DFT results

tetragonal Na₃PS₄ (space group P4̄2₁c) by HSE06+D3 => volume 20 Å³ per atom [measured: volume 21.44 Å³/atom (300 K, diffraction)]
Nb3Ir (space group Pm-3n) by BEEF-vdW => net moment 0.0 μB per atom
monoclinic Cu₂GeS₃ by HSE06 hybrid DFT => isotropic shear modulus 35.0 GPa, isotropic Young's modulus 90.7 GPa, isotropic Poisson's ratio 0.294, elastic constant C11 130 GPa, elastic constant C12 48.0 GPa, elastic constant C13 40.7 GPa
hcp Gd by HSE06 hybrid DFT => volume 35 Å³ per atom [measured: volume 33.10 Å³/atom (diffraction)]
haydeeite (Cu₃Mg(OH)₆Cl₂) by DFT (PBE) => volume 11 Å³ per atom [measured: volume 10.88 Å³/atom (293 K, diffraction)]
rocksalt KBr (space group Fm3̄m) by r2SCAN+D4 => highest phonon at Γ with LO-TO splitting 165 cm⁻¹, LO phonon at Γ 165 cm⁻¹ [measured: zone-centre LO phonon 166 cm⁻¹]
SeCl4 (space group C2/c) by PET-MAD (a learned potential that was trained on r2SCAN), at its own relaxed structure and not DFT's => volume 29 Å³ per atom [measured: volume 27.18 Å³/atom (diffraction)]
EuPO4 (space group P21/c) by DFT-LDA => isotropic shear modulus 62.3 GPa, isotropic Young's modulus 161 GPa, isotropic Poisson's ratio 0.288, elastic constant C11 266 GPa, elastic constant C12 66.1 GPa, elastic constant C13 73.8 GPa [measured: shear modulus 63 GPa (monazite), Young's modulus 162 GPa (monazite)]
spinel ZnFe₂O₄ (space group Fd3̄m) by r2SCAN0 => spin moment of Fe 4.12 μB, spin moment of O 0.29 μB [measured: ordered moment 3 μB (single crystal, for Fe, 6 K, single-crystal neutron diffraction)]
AuTeI (space group P2₁/c) by r2SCAN+D4 => energy of formation -0.1 eV per atom
YAg (space group Pm-3m) by rev-vdW-DF2 => energy of formation -0.4 eV per atom [measured: formation enthalpy -53.6 kJ/mol, or -0.278 eV/atom]
LiGaO₂ (space group Pna2₁) by B3LYP => computed least direct gap 5.32 eV [measured: band gap 5.2 eV]
SmScO3 (space group Pnma) by BEEF-vdW => energy of formation -3.5 eV per atom
α-Zr (space group P6₃/mmc) by PBE0 => lattice constant a 3.255 Å, lattice constant c 5.133 Å [measured: a = 3.232, c = 5.147 Å (alpha, close-packed hexagonal)]
NiO (space group Fm3̄m), on the r2SCAN+U structure by HSE06 hybrid DFT => computed least direct gap 4.99 eV [measured: NiO (R-3m): band gap 4.0 eV (powder, O K-edge x-ray emission and absorption)]
La4Ni3O10 (space group Cmce) by HSE06 hybrid DFT => energy of formation -2.6 eV per atom